According to GGA-PBEsol, Hf2MnRh (space group P4/mmm, no. 123) (remark: doubtful) has an average Fermi velocity of 3.078 10⁵ m/s.
According to HSE, Ti4IrAu (space group P4/mmm, no. 123) (cell parameters taken from Ti4IrCu) has a minimum optical phonon frequency ω_min at the Γ point (imaginary modes negative) of 81.46 1/cm.
At the r²SCAN level, Al3BP3Sb (space group P3m1, no. 156) (P = 4 GPa) shows an average DOS within approximately ±0.2 eV of the Fermi level of 0.128 states/eV per atom.
According to HSE, ScIn3 (space group Fm-3m) has a volume per atom of 24.6 Å³/atom. When ScIn3 (Pm-3m) is measured, the volume is 22.18 Å³/atom (diffraction).